Calculated properties

- Hg$_{3}$S$_{2}$Se$_{2}$Zn (Pm, #6): GGA-PBEsol E$_{f}$ -0.30 eV per atom
- As$_{4}$B$_{2}$Ga$_{3}$Sb (R3m, #160): MACE-MPA-0+D3(BJ) (machine-learned potential) G$_{VRH}$ 24.55 GPa, Hill-averaged Young's modulus 65.73 GPa, elastic stiffness constant C$_{11}$ 89.55 GPa, elastic stiffness constant C$_{12}$ 36.43 GPa, elastic stiffness constant C$_{13}$ 63.27 GPa, elastic stiffness constant C$_{33}$ 150.0 GPa
- Si$_{5}$Sn (P3m1, #156), (11$\bar{2}$0) surface, 4.0 Å film with H-terminated surfaces: GGA-PBEsol electron affinity (EA) 3.06 eV
- GaIn$_{2}$O$_{6}$Sc (R3, #146): HSE06+D3(BJ) theoretical largest eigenvalue gap in the neighborhood of the Fermi level 4.039 eV, theoretical ε(lowest unoccupied) − ε(highest occupied) 4.039 eV
- CoRh (Amm2, #38): MACE-MPA-0 (machine-learned potential) bulk modulus 223 GPa
- B2NP (P3m1), (11-20) surface, 7.2 Å film: PET-MAD-S 1.6 (machine-learned potential) specific surface energy 0.12 J/m2
- ordered Sc$_{0.6}$Al$_{0.4}$N (C2/m, #12), (1 0 0) surface, 8.8 Å thin film: GGA-PBEsol ionization energy 4.02 eV
- MoSi (P2$_{1}$3, #198), Bi substitutional on Si (Bi$_{\mathrm{Si}}$), 6.25% Bi doping: LDA N(E) within ~0.4 eV of E$_{F}$ 0.644 states/eV per atom
- CoSe (P4/nmm, #129), atomically thin sheet, 1-layer: PBE+D3(BJ) (remark: doubtful: the average over energy may be far from the value at the Fermi level itself, and can even change the other way) N(E) within ~0.2 eV of E$_{F}$ 1.178 states/eV per atom
- ordered Mg$_{0.75}$Zn$_{0.25}$O (R$\bar{3}$m, #166), (11$\bar{2}$0) surface, 6.0 Å thin film: GGA-PBEsol theoretical band gap E$_{g}$ 1.50 eV
- Mo$_{2}$Nb$_{2}$W$_{3}$ (C2/m, #12): GGA-PBE (remark: doubtful: it includes the strain energy of another functional's geometry) E$_{f}$ -0.02 eV per atom
- CuGaSSe (P3m1, #156), (11$\bar{2}$0) surface, 7.9 Å thin film: GGA-PBE theoretical band gap E$_{g}$ 0.49 eV; vs experiment: bulk CuGaSSe (I-42d): band gap = 2.08 eV (experimental value quoted from Samanta)
- FeCoTe2 (P-4m2), sheet, 3 layers: LDA (remark: doubtful) N(E) within ~0.2 eV of E$_{F}$ 0.722 states/eV per atom
- ordered Zr$_{0.25}$Ti$_{0.75}$O$_{2}$ (C222, #21), neutral O vacancy (V$_{\mathrm{O}}$) (site 3 of 3), supercell of 36 atoms: GGA-PBE mean outward NN displacement Δr around the defect 0.257 Å, largest displacement magnitude among host-lattice atoms 0.282 Å
- ordered In$_{0.5}$Ga$_{0.5}$Se (P$\bar{3}$m1, #164): LDA harmonic mean of the directional hole effective masses 0.116 m₀
- 3C-CSi (F$\bar{4}$3m, #216), (1 1 0) surface, 12.4 Å film with H-terminated surfaces: r²SCAN ionization energy 5.26 eV
- Nb2CN (P-6m2), B substituting for C, 1 in 12: r²SCAN unit cell dimension a 3.010 Å, lattice parameter c 5.727 Å, mean dopant–neighbour distance over the 6 closest atoms 2.263 Å, relative change in mean atomic volume 0.483 %
- C$_{3}$NbSi$_{2}$ (P3m1, #156): rSCAN N(E) within ~0.4 eV of E$_{F}$ 0.283 states/eV per atom
- 2H-S$_{2}$W, atomically thin sheet, number of layers: 3: LDA theoretical minimum direct band gap 1.930 eV; vs experiment: bulk S2W (P63/mmc): smallest direct gap = 2.0 eV (300 K, A exciton transition energy, exciton binding not added)
- Co2GaAl (P4/mmm): SevenNet-l3i5 (machine-learned potential) V/N 11.8 Å^3/atom
- rock-salt YN (Fm-3m): GGA-PBE V/N 14.7 Å^3/atom; vs experiment: volume = 14.50 Å³/atom (diffraction)
- ordered CdTe$_{0.5}$Se$_{0.5}$ (P$\bar{4}$m2, #115): HSE06 theoretical band gap E$_{g}$ 1.26 eV
- Al2CTe (R3m), (11-20) surface, 16.3 Å film: GGA-PBEsol specific surface energy 0.28 J/m2
- ordered AlP$_{0.4}$As$_{0.6}$ (Imm2, #44): PW91 theoretical minimum direct band gap 1.458 eV